Simulation summary

CsGaTe2 (C2/c)
functional: DFT-r2SCAN
E_form: -0.88 eV per atom

MgSiO3 (Pbca)
functional: DFT-r2SCAN
total magnetic moment per atom: 0.00 μB/atom

orthorhombic Rb₂As₂P (Fmmm, No. 69)
functional: r2SCAN+rVV10
V/N: 33.5 A^3/atom

Cs2KGdH6 (Fm-3m), (111) surface
functional: DFT-r2SCAN
γ_surf: 0.29 J/m2

triclinic Re₈Te₈Se₈AtCl₃₁ (P1, No. 1)
functional: HSE06+D3
E_form: -0.65 eV per atom

(110) tetragonal PdPtSe₂ surface (P4₂/m, No. 84)
functional: DFT-r2SCAN
γ_surf: 0.84 J/m2

SmNi4Si (Cmmm), interstitial C
functional: DFT-r2SCAN
remark: 4f moments left out
C binding energy (one added atom): -1.38 eV
volume change on inserting one C atom: 12.2 Å³
C-induced change in net cell magnetic moment (one atom added): 0.00 μB

triclinic KAg₂₃Ni₇InF₄₈ (P-1, No. 2)
functional: r2SCAN+U
elastic modulus: 42 GPa

Ca2HfO4 (Pbca)
functional: DFT-r2SCAN
energy gain upon hole self-trapping: 0.78 eV
self-trapped hole (STH) level above Ev: 1.96 eV

cubic Sb₄Si₃O₁₂ (I-43d, No. 220)
functional: DFT-r2SCAN
V/N: 14.5 A^3/atom

tetragonal LaBiO (P4/nmm, No. 129), compare: mixture
functional: DFT (LDA)
volume V calculated within the local density approximation (LDA): 23.32 A^3/atom
LDA formation energy: -2.388 eV per atom

(010) orthorhombic AgCuTh₂N₂Se₂ surface (Pccm, No. 49), slab: large
functional: the study of adsorption in HSE06 (starting from r2SCAN's structures)
energy of adsorption of CO from the Heyd–Scuseria–Ernzerhof (HSE06) functional: -0.28 eV

rhombohedral LuBi₃O₆ (R-3, No. 148)
functional: DFT-r2SCAN
total magnetic moment per atom: 0.00 μB/atom

tetragonal BaTh₂Sb₂S (P4/nmm, No. 129)
functional: r2SCAN+rVV10
V/N: 31.9 A^3/atom

rhombohedral Pa₂Ni₉P (R3m, No. 160)
functional: DFT-r2SCAN
mass density: 10.91 g/cc
energy above the lowest-energy combination of other phases: 47 meV/atom
atomization energy per atom: 5.29 eV per atom
DOS at the Fermi level: 0.70 per eV per atom

IrSn2 (Fm-3m)
functional: DFT-r2SCAN
V/N: 21.5 A^3/atom
measured: volume = 21.22 Å³/atom (diffraction)

(101) monoclinic Ta₂Nb₃Te₄ surface (C2/m, No. 12)
functional: DFT-r2SCAN
γ_surf: 0.32 J/m2

NiZr8As4Te8 (R-3m)
functional: DFT-r2SCAN
rigidity modulus: 37 GPa
elastic modulus: 91 GPa

EuYPd6 (P4/mmm)
functional: DFT-r2SCAN
mass density: 10.41 g/cc
energy above the lowest-energy combination of other phases: 20 meV/atom
atomization energy per atom: 4.59 eV per atom
DOS at the Fermi level: 0.85 per eV per atom

defect chalcopyrite CdAl₂Te₄
functional: G0W0@r2SCAN
smallest direct energy gap from single-shot GW with r²SCAN orbitals and eigenvalues: 3.01 eV
G₀W₀/r²SCAN gap difference Eg(direct) − Eg(fundamental): 0.00 eV

orthorhombic Hf₂Nb₃BeGeSi₂ (Pnma, No. 62)
functional: DFT-PBEsol
rigidity modulus: 116 GPa
elastic modulus: 285 GPa

orthorhombic iron(III) tantalate (Pmma, No. 51)
functional: r2SCAN+U
maximum magnetic moment on an individual atom: 3.86 μB
saturation magnetic polarisation Js: 0.00 T
E(lowest non-FM order) − E(FM): -145.2 meV per magnetic atom
measured: FeTaO4 (P42/mnm): ordered moment = 2.96 μB (for Fe, 77 K)

triclinic Co₂TiSi₄O₁₂ (P-1, No. 2)
functional: r2SCAN+U+rVV10
remark: the magnetic order is undecided
total magnetic moment per atom: 0.32 μB/atom

tetragonal Cu₄NiGa₃Te₈ (P-4, No. 81)
functional: DFT-r2SCAN
V/N: 26.6 A^3/atom

tetragonal Sr₂CoGeO₆ (I4/mmm, No. 139)
functional: r2SCAN+U
mass density: 5.86 g/cc
energy above the lowest-energy combination of other phases: 115 meV/atom
DOS at the Fermi level: 0.25 per eV per atom

Rb4Hf2ZrSn2O12 (P-3m1)
functional: G0W0 with spin-orbit coupling
calculated E_gap: 4.65 eV

cubic lithium hexaboride (Pm-3m, No. 221)
functional: DFT-r2SCAN
mass density: 1.69 g/cc
energy above the lowest-energy combination of other phases: 176 meV/atom
DOS at the Fermi level: 0.14 per eV per atom

tetragonal Co₄Pt₂₀SiP₃ (P4/mmm, No. 123)
functional: DFT-r2SCAN
bulk modulus K: 235 GPa

cubic OsSeS (P2₁3, No. 198)
functional: DFT-r2SCAN
V/N: 16.3 A^3/atom

Hf9V11Si10 (P4)
functional: DFT-r2SCAN
bulk modulus K: 173 GPa

(10-10) Ti₂GeC MAX phase surface
functional: DFT-r2SCAN
E_vac − EF: 4.05 eV

Bi2CdGeS6 (Pmn21)
functional: r2SCAN+rVV10
E_form: -0.47 eV per atom